First-principles data

formula & space group & case & experimental value & functional & remark & result \\
\hline
triclinic B$_{4}$ClIO$_{8}$Pr$_{2}$ & P-1 & - & - & r²SCAN+rVV10 & - & enthalpy of formation -2.85 eV atom⁻¹ \\
trigonal AlCO$_{4}$ & P-3 & - & - & r²SCAN+rVV10 & - & enthalpy of formation -2.01 eV atom⁻¹ \\
monoclinic B$_{2}$Mg$_{3}$N$_{4}$ & P2/c & - & - & r2SCAN & - & enthalpy of formation -1.08 eV atom⁻¹ \\
monoclinic bismuth triselenide (Bi$_{2}$Se$_{3}$) & C2/m & - & Bi2Se3 (R-3m): volume = 28.38 Å³/atom (diffraction) & r²SCAN+D4 & - & average volume per atom 30.1 Å^3/atom \\
monoclinic C$_{4}$Hf$_{2}$Ti$_{3}$ & C2/m & - & - & r²SCAN+DMFT at 600 K with a fixed double counting & - & proportion of states on the magnetic ions at the poorer edge of the DMFT band gap, defined as 0 if the gap is absent or set by a broad band 0.00 % \\
orthorhombic Cs$_{2}$O$_{3}$Rh & Immm & - & - & r2SCAN & - & enthalpy of formation -1.17 eV atom⁻¹ \\
tetragonal AlFe$_{4}$Ge$_{2}$Si$_{4}$ & I4/mmm & nonmagnetic calculation & - & r2SCAN & - & enthalpy of formation -0.12 eV atom⁻¹ \\
triclinic Hf$_{4}$NZr$_{3}$ & P1 & - & - & r2SCAN & - & density 10.28 g/cm³; signed distance to the hull of all other phases (positive above) 22 meV per atom; energy of cohesion 6.43 eV atom⁻¹; DOS(E$_{F}$) 0.59 per eV per atom \\
BaCu2O4 & Cmmm & - & - & SCAN & - & average volume per atom 15.5 Å^3/atom \\
rhombohedral ruthenium trioxide (RuO$_{3}$) & R-3c & - & - & r2SCAN & - & density 5.65 g/cm³; signed distance to the hull of all other phases (positive above) 134 meV per atom; energy of cohesion 4.48 eV atom⁻¹; DOS(E$_{F}$) 0.44 per eV per atom \\
cubic Fe$_{5}$O$_{8}$Zn & F-43m & - & Zn0.5Fe2.5O4 (alloy, spinel, Fd-3m): saturation moment per atom = 0.829 μB & r²SCAN+U & - & highest magnetic moment on any atom 4.01 μ_B; magnetisation μ$_{0M}$ 1.23 T; lowest energy among non-FM spin configurations, referenced to FM -65 meV per magnetic atom \\
tetragonal Au$_{2}$NbV$_{5}$ & P-4m2 & (212) slab & - & r2SCAN & - & surface formation energy 2.40 J/m^2 \\
orthorhombic LiN$_{4}$Nb$_{2}$Ta & Pmma & (011) slab & - & r2SCAN & - & surface formation energy 2.25 J/m^2 \\
trigonal GeO$_{5}$Ti$_{2}$ & P-3 & - & - & r²SCAN+U & - & total magnetic moment per atom 0.00 μB/atom \\
tetragonal diarsenic trioxide (As$_{2}$O$_{3}$) & P-42$_{1}$c & - & As2O3 (phase not stated): formation enthalpy = -157 kcal/mol (298 K) & HSE06+D3 & - & enthalpy of formation -1.13 eV atom⁻¹ \\
tetragonal PdS$_{2}$Ti & P4/mmm & - & - & r²SCAN+rVV10 & - & enthalpy of formation -0.86 eV atom⁻¹ \\
monoclinic Mg$_{3}$O$_{20}$Si$_{5}$V$_{7}$ & C2/m & - & - & r²SCAN+U & - & enthalpy of formation -2.75 eV atom⁻¹ \\
rhombohedral AlO$_{3}$V & R-3 & - & - & r2SCAN & the magnetic order is undecided & total magnetic moment per atom 0.00 μB/atom \\
monoclinic BaO$_{16}$Ti$_{8}$ & C2/c & - & - & r²SCAN+U & - & density 4.20 g/cm³; signed distance to the hull of all other phases (positive above) 3 meV per atom \\
Cu2HgBeO5 & P1 & - & - & r²SCAN+rVV10 & - & density 7.50 g/cm³; signed distance to the hull of all other phases (positive above) 83 meV per atom; energy of cohesion 4.08 eV atom⁻¹ \\
tetragonal copper(II) ferrite & - & transition: Curie & - & r²SCAN+U fit to orders & - & Curie–Weiss temperature Θ$_{CW}$ from exchange parameters fitted to magnetic orderings -127 K \\
Ag3ZnO2 & P-4m2 & - & - & r2SCAN & - & total magnetic moment per atom 0.00 μB/atom \\
hexagonal Ba$_{2}$C$_{2}$Os & P6$_{3}$/m & - & - & r2SCAN & the magnetic order is undecided & highest magnetic moment on any atom 0.17 μ_B; magnetisation μ$_{0M}$ 0.06 T; magnitude of the spin polarization at the Fermi level 11 % \\
orthorhombic AgScSrTe$_{3}$ & Cmcm & - & - & r²SCAN+rVV10 & - & average volume per atom 28.8 Å^3/atom \\
cubic CoFe$_{2}$Pd & Fm-3m & - & - & r2SCAN & - & highest magnetic moment on any atom 3.24 μ_B; magnetisation μ$_{0M}$ 1.95 T; magnitude of the spin polarization at the Fermi level 79 %; lowest energy among non-FM spin configurations, referenced to FM 145 meV per magnetic atom \\
monoclinic BFe$_{2}$P & P2$_{1}$ & - & - & r2SCAN & - & shear modulus μ 117 GPa; Young's modulus 292 GPa \\
rhombohedral MgNaScTe$_{3}$ & R3m & - & - & r2SCAN & - & shear modulus μ 17 GPa; Young's modulus 44 GPa \\
tetragonal B$_{2}$BeO$_{4}$ & I4cm & - & - & r2SCAN & - & average volume per atom 12.5 Å^3/atom \\
tetragonal vanadium diantimonide (VSb$_{2}$) & I4/mcm & double counting: fixed, bands: pbesol, kelvin: 600 & - & PBEsol+DMFT at 600 K with a fixed double counting & - & proportion of states on the magnetic ions at the poorer edge of the DMFT band gap, defined as 0 if the gap is absent or set by a broad band 0.00 % \\
monoclinic Cr$_{3}$LaSn & P2$_{1}$/m & - & - & r2SCAN & - & density 6.60 g/cm³; signed distance to the hull of all other phases (positive above) 68 meV per atom; energy of cohesion 3.83 eV atom⁻¹; DOS(E$_{F}$) 0.36 per eV per atom \\
orthorhombic Al$_{5}$NaPSr$_{2}$ & Imm2 & nonmagnetic calculation & - & r2SCAN & - & density 2.84 g/cm³; energy of cohesion 3.19 eV atom⁻¹; DOS(E$_{F}$) 0.132 per eV per atom \\
Co3Ni3C & P-3m1 & - & - & r2SCAN & - & average volume per atom 10.6 Å^3/atom \\